Si | DFT-PBE | volume 21 Å³ per atom [expt.: volume 20.02 Å³/atom (298 K, diffraction)]
L12 Fe3Pt | DFT-PBEsol | net moment 2.1 μB per atom [expt.: saturation moment per atom 2.2 μB (Cu3Au (L1_2) type, ordered, extrapolated to 0 K, magnetization)]
Bi3Te2Se (space group P3m1), -1.5% uniaxial strain along [1-100] | DFT (LDA) | energy relative to the unstrained cell 1.244 meV/atom | uniaxial stress, positive in tension -0.861 GPa
CGeO4 (space group #5) | DFT-PBE | volume 14 Å³ per atom
Sb2Se2Te, sheet | DFT (LDA) (remark: doubtful) | electron affinity 4.4 eV
LiFeP (lithium iron phosphide) (space group #129), +1.5% uniaxial strain along [001] | DFT-PBEsol | calculated band gap 0.0 eV
AsCaClSr (space group #47) | rev-vdW-DF2 (remark: without LO-TO splitting) | top optical phonon 231 cm⁻¹
Mg3ZnO4 (magnesium zinc oxide) (space group #8) | DFT-r2SCAN (remark: doubtful: it includes the strain energy of another functional's geometry) | energy of formation -2.6 eV per atom
LaSb2 (lanthanum antimonide) (space group #64), +2.4% biaxial strain in the (001) plane, other dimensions held | DFT-PBEsol | mean distance to the nearest neighbour 3.099 Å | shortest distance from Sb to its first shell of neighbours 2.879 Å | longest distance from Sb to its first shell of neighbours 3.495 Å
beta-Ge3N4 (space group P63/m), -0.8% uniaxial strain along [0001] | DFT-r2SCAN | calculated band gap 2.7 eV
LaYSc2O6 (lanthanum yttrium scandium oxide) (space group #156) | DFT-PBEsol (remark: doubtful) | hole mass (harmonic mean over directions) 1.221 m_e
Ni4GeSi3 (space group Pm), +1% uniaxial strain along [010] | PW91 | density of states within about 0.2 eV of the Fermi level 0.302 states/eV per atom
LiCuFeO2 (lithium copper iron oxide) (space group #62) | PBE+U | largest spin moment on one atom 3.680 μB
SeTe3W2 (space group #164), P-3m1 order with 20% unlike pairs | PBE+D3(BJ) | density 9.936 g/cm³ | mean distance to the nearest neighbour 2.665 Å | lattice constant a 3.443 Å | lattice constant c 27.01 Å
Ru4Pt (space group P-3m1), -3% biaxial strain in the (0001) plane | DFT-r2SCAN | density of states within about 0.2 eV of the Fermi level 0.806 states/eV per atom | energy relative to the unstrained cell 55.16 meV/atom | mean in-plane stress, positive in tension -23.15 GPa
NbCo6Ge6 (niobium cobalt germanide) (space group #191) | MACE-MPA-0 (machine-learned potential) | elastic constant C44 60.83 GPa | Poisson's ratio (Hill average) 0.309 | longitudinal speed of sound in a polycrystal 5.704 km/s | transverse speed of sound in a polycrystal 2.996 km/s | elastic Debye temperature 422.8 K
TiTaC2 (titanium tantalum carbide) (space group #166) | DFT-PBE | energy of formation -0.8 eV per atom
Al4As3InP2 (space group #160) | PET-OMAD-S (machine-learned potential) | volume 23 Å³ per atom
CSiTaW (space group #12), +1.2% biaxial strain in the (001) plane | DFT-PBEsol | calculated band gap 0.0 eV
LaYAl2O6 (lanthanum yttrium aluminum oxide) (space group #121) | SevenNet-0 (machine-learned potential) | volume 11 Å³ per atom
Pb2HfTiO6 (space group I4mm), at 7.5 GPa | DFT-r2SCAN (remark: without LO-TO splitting) | top optical phonon 867 cm⁻¹
Mg2HfTiO6 (magnesium hafnium titanium oxide) (space group #25) | RPBE (remark: doubtful) | hole mass (harmonic mean over directions) 1.664 m_e
In4AlP5 (space group I-4) | DFT (LDA) (remark: doubtful: it includes the strain energy of another functional's geometry) | energy of formation -0.3 eV per atom
Pt3Ni5Si4 (platinum nickel silicide) (space group #156), +2.25% biaxial strain in the (10-10) plane | DFT-PBEsol | lattice constant c 11.42 Å | density 10.91 g/cm³ | mean distance to the nearest neighbour 2.316 Å | shortest distance from Si to its first shell of neighbours 2.237 Å | longest distance from Si to its first shell of neighbours 3.087 Å | strain normal to the (10-10) plane -2.171 %